Calculated properties

As measured, Ge0.8Si0.2 (hexagonal (lonsdaleite, 2H) random alloy, P63/mmc) has a band gap of 0.57 eV (nanostructure, 4 K, photoluminescence).
Task: estimate the HSE06@PBE result for ordered Ge₀.₈Si₀.₂ (C2/m, no. 12).
Answer: theoretical smallest direct gap 1.238 eV

Task: estimate the r²SCAN result for a FeMnSSe(11-20) slab (R3m, no. 160) (3.5 Å film) (remark: doubtful).
Answer: mean density of states in a window of roughly ±0.2 eV centred on E_F 0.402 states/eV per atom and spin polarization ratio near the Fermi energy 62.19 %

Q: What does PBEsol give for Hf substituting for Ti in ZrTiC2 (R-3m) (1 in 7)?
A: The mean density of states in a window of roughly ±0.4 eV centred on E_F is 0.166 states/eV per atom.

Task: estimate the PBEsol result for Ge substituting for Sb (next to 1 Ga and 3 In) in In2Ga3As3Sb2 (P1) (1 in 6) (remark: doubtful).
Answer: energy of substitution 0.41 eV

In experiments on undoped Al2SiO5 (kyanite, P-1), the band gap is 9.4 eV (300 K, normal-incidence specular reflectance).
Task: estimate the HSE06@PBE result for a neutral vacant Si site (site 1 of 2) in kyanite (Al₂SiO₅) (P-1, no. 2) (32-atom cell).
Answer: theoretical largest E_g near the Fermi energy 3.864 eV, theoretical ε(lowest unoccupied) − ε(highest occupied) 1.992 eV, total magnetic moment per cell 4 μ_B and maximum site-projected spin moment 0.515 μ_B

Task: estimate the PBEsol result for a fcc cobalt metal(111) slab (6.0 Å film).
Answer: average nearest-neighbour interatomic distance 2.433 Å, film thickness measured between the outermost atomic centers 3.952 Å and minimum distance between any two atoms 2.433 Å

Task: estimate the r²SCAN result for the Pt-Cu-Al compound PtCuAl₄ (I422, no. 97).
Answer: mean density of states in a window of roughly ±0.4 eV centred on E_F 0.332 states/eV per atom

Q: What does PBE give for neutral interstitial La in hexagonal lanthanum(III) oxide (under +2% of biaxial strain in the (0001) plane, 30-atom cell)?
A: The largest displacement of a host atom is 0.323 Å.

Task: estimate the PBE+D3(BJ) result for a sheet of ScSbSe2Te (R3m) (2 layers) (remark: doubtful).
Answer: work function Φ 3.83 eV

When bulk HfGe2 (Cmcm) is measured, the band gap is 0 eV (a metal, no gap).
Q: What does vdW-DF give for the (001) face of hafnium digermanide (HfGe₂) (Cmcm, no. 63) (7.5 Å film)?
A: The theoretical bandgap energy is 0.00 eV.

Task: estimate the vdW-DF result for a Ta₂WCN₂(010) slab (Amm2, no. 38) (8.8 Å film).
Answer: theoretical bandgap energy 0.00 eV

Q: What does PET-OMat-S (machine-learned potential) give for the (100) surface of K2PtH4 (I4/mmm) (14.2 Å film)?
A: The surface formation energy is 0.21 J/m^2.

Q: What does PBEsol give for a neutral Ga vacancy (site 2 of 3) in InGa3O6 (R3) (40-atom cell)?
A: The theoretical ε(lowest unoccupied) − ε(highest occupied) is 0.000 eV.

Task: estimate the r²SCAN result for the (001) surface of AgCuSn (I4/mmm) (12.8 Å film).
Answer: surface formation energy 0.51 J/m^2

Task: estimate the PW91 result for Pb substituting for Al in Ga3AlO6 (R3) (1 in 4).
Answer: maximum site-projected spin moment 0.223 μ_B

Q: What does SevenNet-l3i5+D3(BJ) (machine-learned potential) give for a Bi-on-Ti substitution (site 1 of 3) in ordered Hf₀.₂₅Ti₀.₇₅O₂ (Cm, no. 8) (1 in 9)?
A: The energy of substitution is 6.57 eV.

Task: estimate the PBEsol result for RbSn₂AsBr₂ (P-6m2, no. 187).
Answer: theoretical ε(lowest unoccupied) − ε(highest occupied) 0.058 eV

Task: estimate the WC result for a neutral Cl vacancy in K2BrCl (P4/mmm) (32-atom cell).
Answer: total magnetic moment per cell 1 μ_B and maximum site-projected spin moment 0.132 μ_B

Task: estimate the HSEsol result for a neutral vacant Se site (next to 1 Bi and 5 Sb) in a sheet of BiSb₃Se₂Te₄ (20-atom cell).
Answer: theoretical ε(lowest unoccupied) − ε(highest occupied) 0.523 eV

Q: What does PBEsol give for a N-on-Ge substitution in Si₆C₅Ge (R3, no. 146) (1 in 4)?
A: The a-axis lattice constant is 5.493 Å, the lattice parameter c is 15.66 Å, the average of the 4 shortest interatomic distances from the doping site is 1.935 Å and the relative change in volume per atom is -3.566 %.

Task: estimate the PBEsol result for a wurtzite Si₀.₅Ge₀.₅(11-20) slab (5.9 Å film, hydrogen-capped).
Answer: conduction band minimum below the vacuum level 2.98 eV

Task: estimate the PBEsol result for the (110) face of anhydrous calcium sulfate (CaSO₄) (F-43m, no. 216) (12.0 Å film).
Answer: conduction band minimum below the vacuum level 2.41 eV

Q: What does optB88-vdW give for a neutral vacant Se site (site 3 of 3) in nevskite (bismuth monoselenide) (36-atom cell, Bi-rich) (remark: doubtful: it includes the strain energy of another functional's geometry)?
A: The E_form is 0.89 eV.

Task: estimate the PET-MAD-S 1.6 (machine-learned potential) result for a B20 AuBe(001) slab (9.3 Å film).
Answer: surface formation energy 1.23 J/m^2

Q: What does rVV10 give for MoSeTe (P6₃mc, no. 186)?
A: The enthalpy of formation is -0.37 eV per atom.

Q: What does r²SCAN give for neutral interstitial Cd in cadmium magnesium zinc oxide (CdMg₂ZnO₄) (Pm, no. 6) (32-atom cell)?
A: The largest displacement of a host atom is 1.715 Å.

Task: estimate the PBEsol result for In substituting for Sn in CdSnSb2 (I-42d) (under +0.75% of biaxial strain in the (001) plane, 25% In).
Answer: theoretical ε(lowest unoccupied) − ε(highest occupied) 0.000 eV

Q: What does PBEsol give for a film, in (001) orientation, of chromium(IV) oxide (CrO₂) (about 7 Å thick)?
A: The net magnetic moment μ is 0.67 μB per atom.

Task: estimate the MACE-MPA-0 (machine-learned potential) result for Zn2SSe (Pmc21).
Answer: enthalpy of formation -0.76 eV per atom

Task: estimate the BLYP result for the Sc-Ta-Al compound ScTaAl₂ (Pmn2₁, no. 31).
Answer: mean density of states in a window of roughly ±0.2 eV centred on E_F 0.656 states/eV per atom

Task: estimate the PBEsol result for a Si₂CGe(100) slab (Pmn2₁, no. 31) (9.9 Å film).
Answer: ionization energy 4.90 eV

Task: estimate the PBE result for a Ge-on-B substitution in KBBF (KBe₂BO₃F₂) (1 in 4).
Answer: a-axis lattice constant 4.529 Å, lattice parameter c 19.52 Å, average of the 3 shortest interatomic distances from the doping site 1.782 Å and relative change in volume per atom 3.343 %